YInO3 (yttrium indium oxide) in #185; SCAN0; calculated widest DOS gap near the Fermi level E_F: 4.554 eV; calculated highest occupied to lowest unoccupied eigenvalue gap: 4.554 eV [experimental value: band gap 3.8 eV (powder, diffuse reflectance edge)]
K3WO3F3 in #146, substitutional Rb impurity at the K site (site 2 of 3), 1 in 12; DFT-HSE06; calculated widest DOS gap near the Fermi level E_F: 6.121 eV; calculated highest occupied to lowest unoccupied eigenvalue gap: 6.121 eV [experimental value: undoped K3WO3F3 (phase not stated): band gap 4.3 eV (single crystal, inter-band transition energy)]
SrCaSn2O6 in #31; DFT-r2SCAN; calculated widest DOS gap near the Fermi level E_F: 2.907 eV; calculated highest occupied to lowest unoccupied eigenvalue gap: 2.907 eV
Li2Ba2PSb in P-6m2, neutral Sb vacancy, 24-atom cell; BLYP; calculated widest DOS gap near the Fermi level E_F: 0.473 eV; calculated highest occupied to lowest unoccupied eigenvalue gap: 0.000 eV
MgV4O10 in #2; r²SCAN+rVV10; calculated widest DOS gap near the Fermi level E_F: 1.469 eV; calculated highest occupied to lowest unoccupied eigenvalue gap: 0.620 eV
Sr6SeTe5 in #12, neutral Sr monovacancy (site 1 of 2), 36-atom cell; DFT-PBEsol (remark: doubtful: the moment doesn't fit the electron count, so bands are partly filled on this k-mesh); calculated widest DOS gap near the Fermi level E_F: 1.649 eV; calculated highest occupied to lowest unoccupied eigenvalue gap: 0.000 eV
Mg3Zn4Se7 in #160; DFT-HSE06; calculated widest DOS gap near the Fermi level E_F: 2.550 eV; calculated highest occupied to lowest unoccupied eigenvalue gap: 2.550 eV
Ba2LaTaO6 in #148, substitutional Fe impurity at the Ta site, 1 in 4; DFT-HSE06; calculated widest DOS gap near the Fermi level E_F: 2.301 eV; calculated highest occupied to lowest unoccupied eigenvalue gap: 2.301 eV; total spin magnetic moment of the cell: 3 μ_B; highest spin moment of any atom: 2.932 μ_B
chalcopyrite zinc tin phosphide in #122; DD-r²SCANH; calculated widest DOS gap near the Fermi level E_F: 1.648 eV; calculated highest occupied to lowest unoccupied eigenvalue gap: 1.648 eV [experimental value: band gap 1.66 eV (chalcopyrite, at Γ)]
Li2TaNbO6 in P4mm; GW (G₀W₀@r²SCAN); calculated widest DOS gap near the Fermi level E_F: 3.760 eV; calculated highest occupied to lowest unoccupied eigenvalue gap: 3.760 eV
K2Na2SSe in #99, neutral Se monovacancy, 48-atom cell; DFT-HSE06 (remark: doubtful); calculated widest DOS gap near the Fermi level E_F: 2.146 eV; calculated highest occupied to lowest unoccupied eigenvalue gap: 1.345 eV
Y2S2Se in #71; DFT-r2SCAN; calculated widest DOS gap near the Fermi level E_F: 2.257 eV; calculated highest occupied to lowest unoccupied eigenvalue gap: 2.257 eV
α-As2Te3 in C2/m, Co substituting for As (6-fold site), 1 in 12; DFT (LDA); calculated widest DOS gap near the Fermi level E_F: 0.521 eV; calculated highest occupied to lowest unoccupied eigenvalue gap: 0.521 eV [experimental value: undoped As2Te3 (monoclinic, C2/m): band gap 1.0 eV (0 K)]
Be3ZnS3Se in #160; DFT-PBEsol; calculated widest DOS gap near the Fermi level E_F: 1.401 eV; calculated highest occupied to lowest unoccupied eigenvalue gap: 1.401 eV
pseudo-hollandite TlCr5Se8, neutral Tl self-interstitial, 28-atom cell; DFT-HSE06; calculated widest DOS gap near the Fermi level E_F: 0.438 eV; calculated highest occupied to lowest unoccupied eigenvalue gap: 0.000 eV; total spin magnetic moment of the cell: 31 μ_B; highest spin moment of any atom: 3.294 μ_B
wurtzite-derived zinc silicon nitride, substitutional Fe impurity at the Si site, 1 in 8; HSE12; calculated widest DOS gap near the Fermi level E_F: 2.357 eV; calculated highest occupied to lowest unoccupied eigenvalue gap: 1.301 eV; total spin magnetic moment of the cell: 4 μ_B; highest spin moment of any atom: 3.504 μ_B